Simulation summary

| crystal | space group | system | functional | remark | result | experiment |
|---|---|---|---|---|---|---|
| Cd6SSeTe4 | P3m1 | - | MS0 | doubtful: it includes the strain energy of another functional's geometry | E_form -0.49 eV per atom | - |
| perovskite Ti3AlN | - | +3.6% uniaxial strain parallel to [001] | DFT (PBEsol) | - | stress along the uniaxial loading direction (positive for tension) 3.419 GPa | - |
| La4SbP2S | P2/m, monoclinic | - | hybrid DFT (HSE06) | - | atomic volume 28.8 Å³/atom | - |
| Sr2ZrO2Se2 | I4/mmm, tetragonal | - | hybrid DFT (HSE06) | - | computed lowest direct band-gap energy E_dir 2.854 eV; median energy of optical excitations 7.300 eV | - |
| SrCaCu4O6 | P21/m | - | SevenNet-l3i5 (machine-learned potential) | - | compression modulus 52 GPa | - |
| ordered KGeBr2I0.5Cl0.5 | Pm, monoclinic | - | SevenNet-l3i5+D3(BJ) (machine-learned potential) | without LO-TO splitting | highest phonon wavenumber at q = 0 (without LO–TO splitting) 269 cm^-1 | - |
| calcium lead bromide (Ca2PbBr6) | P-31m, trigonal | - | rev-vdW-DF2 | - | compression modulus 15 GPa | - |
| Cu2CaGeSe4 | I-42m | - | DFT (r2SCAN) | - | electron effective mass m* 0.18 m_e | - |
| intermetallic LaPt4Ag | F-43m, cubic | - | PET-OMat-S (machine-learned potential) | without LO-TO splitting | highest phonon wavenumber at q = 0 (without LO–TO splitting) 217 cm^-1 | - |
| beta-V2O5 | P21/m | - | r2SCAN+D3(BJ) | - | orientationally averaged effective hole mass (harmonic average) 2.354 m_e | - |
| AgH4WNTe4 | I-4, tetragonal | - | TPSSh | - | computed bandgap 1.09 eV | - |
| Li2BaGeO4 | I-42m, tetragonal | - | DFT (PBEsol) | - | atomic volume 12.8 Å³/atom | - |
| intermetallic CoAu6Al | P4/mmm, tetragonal | - | MACE-MPA-0 (machine-learned potential) | not the ground state | E_form 0.03 eV per atom | - |
| tantalum oxide (Ta2O5) | C2/m, monoclinic | - | HSE06+D3(BJ) | - | shear modulus (VRH average) 59.18 GPa; polycrystalline Young's modulus (Hill) 163.4 GPa; ν_VRH 0.381; isotropic aggregate V_P 6.314 km s⁻¹; speed of sound (shear waves, polycrystal) 2.770 km s⁻¹; Debye characteristic temperature from elastic data 390.2 K | Ta2O5 (amorphous): Young's modulus 140 GPa (film); Ta2O5 (phase not stated): shear modulus 58 GPa (effective C44 of textured sputtered film, surface acoustic waves), Poisson's ratio 0.29 (film), longitudinal speed of sound 4.8 km/s (textured polycrystalline sputtered film), transverse speed of sound 2.6 km/s (textured polycrystalline sputtered film) |
| intermetallic Nb2PtAl3 | R-3m, rhombohedral | - | PBEsol+DMFT | - | largest long-lived d-shell local moment in the paramagnetic state 0.112 μB; maximum short-time (τ = 0) d-shell moment 1.746 μB; quasiparticle mass enhancement 1.091 | - |
| beryllium zinc telluride (BeZnTe2) | Pna21, orthorhombic | - | MACE-MPA-0 (machine-learned potential) | - | E_form -0.44 eV per atom | - |
| K2Sb2TeSe3 | P1 | on the lattice of Rb2Sb2TeSe3 | B3LYP | - | computed bandgap 2.42 eV | - |
| Ag2CuIn2 | C2/m | - | PET-OMat-S (machine-learned potential) | - | minimum optical phonon frequency ω_min at the Γ point (imaginary modes negative) 45.31 cm^-1 | - |
| Lu3MnFeSb3O14 | R-3m, rhombohedral | - | PET-OMat-S (machine-learned potential) | not the ground state | minimum optical phonon frequency ω_min at the Γ point (imaginary modes negative) 42.92 cm^-1 | - |
| calcium cobalt germanide (CaCoGe) | C2/m, monoclinic | at 6 GPa | DFT (r2SCAN) | - | compression modulus 73 GPa | - |
| Mg2Pb3S3Se2 | Imm2, orthorhombic | - | hybrid DFT (HSE06) | - | atomic volume 24.3 Å³/atom | - |
| Sr2TeSe2 | I4/mmm, tetragonal | - | hybrid DFT (HSE06) | - | cell length a 4.327 angstrom; c-axis length 16.60 angstrom; density 4.923 g/cm3; mean nearest-neighbour distance 2.942 angstrom; minimum first-shell distance around Te 2.828 angstrom; distance from tellurium to the furthest atom in its first coordination sphere 2.828 angstrom | - |
| AlB4N5 | I-4m2, tetragonal | ε_biax = -1.5% in the (100) plane | GFN1-xTB (tight binding) | doubtful | orientationally averaged effective hole mass (harmonic average) 2.076 m_e | - |
| Li4UO5 | I4/m | +2.25% biaxial strain in the (001) plane | DFT (r2SCAN) | - | cell length a 6.840 angstrom; c-axis length 4.389 angstrom; density 5.592 g/cm3; mean nearest-neighbour distance 2.033 angstrom; minimum first-shell distance around U 2.030 angstrom; distance from uranium to the furthest atom in its first coordination sphere 2.194 angstrom | unstrained Li4UO5 (I4/m): a = 6.72, c = 4.451 Å (298 K, powder X-ray diffraction) |
| intermetallic MnCo2Zn | Fm-3m, cubic | - | hybrid DFT (HSE06) | doubtful | minimum optical phonon frequency ω_min at the Γ point (imaginary modes negative) 176.8 cm^-1 | - |
| cesium aluminum selenide (CsAlSe2) | C2/c, monoclinic | - | hybrid DFT (HSE06) | - | electron effective mass m* 0.28 m_e | - |
| lead zirconium oxide (PbZrO3) | Amm2, orthorhombic | shear strain of +3% between the [100] and [010] directions | EV93 | - | orientationally averaged effective hole mass (harmonic average) 0.655 m_e | - |
| Ca2GeS3 | C2/c | - | DFT (r2SCAN) | - | density 3.045 g/cm3; mean nearest-neighbour distance 2.682 angstrom; cell length a 12.63 angstrom; b lattice parameter 5.676 angstrom; c-axis length 7.982 angstrom; cell angle beta (conventional cell) 108.4 deg | - |
| Pb3MoO6 | C2/m | - | MS2 | - | orientationally averaged effective hole mass (harmonic average) 0.542 m_e; median energy of optical excitations 4.029 eV | - |
| AgInS2O8 | C2/m | - | hybrid DFT (HSE06) | - | threshold energy for strong absorption (10 per micrometer) 7.367 eV; power reflection coefficient at 589 nm 5.751 %; refractive index at 589 nm 1.631; Im(ñ) at 589 nm 0.000; refractive index at 193 nm 1.768; Im(ñ) at 193 nm 0.046 | - |
| ScSeCl | Pmmn, orthorhombic | - | optPBE-vdW | - | computed bandgap 1.38 eV | - |
| ordered Ba0.5Ca0.5RuO3 | Pmn21, orthorhombic | - | MGGAC | - | N(E) within ~0.4 eV of E_F 0.831 states/eV per atom | - |